cubic Laves phase YCo2, Sr_Y defect, 25% Sr by DFT-PBEsol → lattice constant a 7.121 angstrom, average nearest-neighbor distance at the 16-coordinate dopant site 3.012 angstrom, relative variation of the volume per atom 2.582 %
Sc7CBr12 [R3] by DFT (r2SCAN) → lattice constant a 13.76 angstrom, unit-cell edge length c 9.239 angstrom [experiment: a = 13.628, c = 9.203 Å]
monoclinic Ca4Bi4O8IBr3 [Cm] by hybrid DFT (HSE06) → lattice constant a 11.36 angstrom, unit-cell edge length b 11.19 angstrom, unit-cell edge length c 7.015 angstrom, density ρ 6.029 g/cm³, mean nearest-neighbour distance 2.475 angstrom, cell angle beta (conventional cell) 112.9 deg
orthorhombic BaTiO3 [Amm2] by DFT (r2SCAN) → lattice constant a 3.963 angstrom, unit-cell edge length b 5.716 angstrom, unit-cell edge length c 5.748 angstrom [experiment: a = 3.99, b = 5.669, c = 5.682 Å (diffraction, on the paper's own axes)]
La2Cu3GaGe4 [P-4m2] by DFT (r2SCAN) → lattice constant a 4.253 angstrom, unit-cell edge length c 10.28 angstrom
tetragonal HfTi4C2N3 [I4mm], Nb_Hf defect, 1 in 5 by DFT (r2SCAN) → lattice constant a 3.066 angstrom, unit-cell edge length c 21.72 angstrom, average nearest-neighbor distance at the 6-coordinate dopant site 2.195 angstrom, relative variation of the volume per atom -0.510 %
tetragonal La4SnSb2 [I-42d] by DFT (r2SCAN) → lattice constant a 9.760 angstrom, unit-cell edge length c 9.769 angstrom
tetragonal ScTiO [P4/nmm], Sn_Ti defect, 1 in 8 by DFT (r2SCAN) → lattice constant a 3.143 angstrom, unit-cell edge length c 8.188 angstrom, mean dopant–nearest-neighbour distance 2.750 angstrom, relative variation of the volume per atom 1.681 %
Sc3ZrSn2N2 [P3m1] by DFT (r2SCAN) → lattice constant a 3.292 angstrom, unit-cell edge length c 14.49 angstrom
rhombohedral YSc2Pd4In [R-3m], La_Y defect, 1 in 4 by DFT-PBEsol → lattice constant a 4.689 angstrom, unit-cell edge length c 23.07 angstrom, average nearest-neighbor distance at the 8-coordinate dopant site 2.939 angstrom, relative variation of the volume per atom 1.134 %
orthorhombic Ti3TaMo8 [Immm], Fe_Mo defect (next to 4 Mo, 1 Ta and 3 Ti), 1 in 24 by DFT (r2SCAN) → lattice constant a 4.436 angstrom, unit-cell edge length b 8.875 angstrom, unit-cell edge length c 9.578 angstrom, average nearest-neighbor distance at the 8-coordinate dopant site 2.684 angstrom, relative variation of the volume per atom -0.911 %
monoclinic Li3H3N2 [Pm] by DFT (r2SCAN) → lattice constant a 3.673 angstrom, unit-cell edge length b 3.392 angstrom, unit-cell edge length c 5.137 angstrom
half-Heusler HfIrSb [F-43m], Y substituting for Hf, 1 in 16 by DFT (r2SCAN) → lattice constant a 6.316 angstrom, average nearest-neighbor distance at the 4-coordinate dopant site 2.851 angstrom, relative variation of the volume per atom 0.769 %
hexagonal Pd3Au2In3 [P6_3/mcm] by DFT (r2SCAN) → lattice constant a 7.958 angstrom
hexagonal La6CoZn2 [P-62m] by DFT (r2SCAN) → lattice constant a 8.787 angstrom, unit-cell edge length c 3.814 angstrom
hexagonal Ba2Ga3Si [P-6m2] by DFT (r2SCAN) → lattice constant a 4.329 angstrom, unit-cell edge length c 10.29 angstrom